First-principles data

- hexagonal SnPt2Y (P6_3/mmc), -3% uniaxial strain along [1-100]: PBEsol volume 19.6 Å³/atom
- orthorhombic RhZrP (Pnma): r²SCAN volume 15.3 Å³/atom
- monoclinic Zn2Pb4Se3Te3 (C2/m), at 6 GPa: SOGGA volume 24.5 Å³/atom
- tetragonal Cr2La2CSi2 (I4/mmm), at 6 GPa: PET-OMat-S (machine-learned potential) volume 17.1 Å³/atom
- monoclinic AlGa2P3 (Cm), Cm order with 50% unlike pairs: GFN1-xTB (tight binding) volume 22.1 Å³/atom
- alpha-perfluoromethane, at 2 GPa: rVV10 volume 11.0 Å³/atom [experimental value: CF4 (C2/c) at ambient pressure: volume = 13.28 Å³/atom (diffraction)]
- C4Cl3CoO4Pb (R3): HSE06+D3(BJ) volume 20.4 Å³/atom
- orthorhombic Zr2N2Te (Immm), +2% biaxial strain in the (001) plane: r²SCAN volume 20.2 Å³/atom
- orthorhombic PdIrLa (Imma), +3% biaxial strain in the (001) plane: CHGNet 0.3.0 (machine-learned potential) volume 20.1 Å³/atom
- cubic AgSr2Sb (Fm-3m): PET-OMat-S (machine-learned potential) volume 31.9 Å³/atom
- triclinic Cd2Zn2HgSTe4 (P1), P1 order with 50% unlike pairs: PBEsol volume 29.5 Å³/atom
- orthorhombic Os4Sr2GeP3 (Amm2): PBEsol volume 17.7 Å³/atom
- monoclinic PtBi2 (platinum dibismuthide) (C2/m): PBEsol volume 25.2 Å³/atom [experimental value: PtBi2 (Pa-3): volume = 25.08 Å³/atom (diffraction)]
- TiPdAu (I4mm), -1% uniaxial strain along [110]: PBEsol volume 15.6 Å³/atom
- Sc2Ti2PSb (I4mm): SevenNet-l3i5 (machine-learned potential) volume 19.2 Å³/atom
- orthorhombic Ag2Ca (Imma): CHGNet 0.3.0 (machine-learned potential) volume 23.7 Å³/atom [experimental value: volume = 23.05 Å³/atom (diffraction)]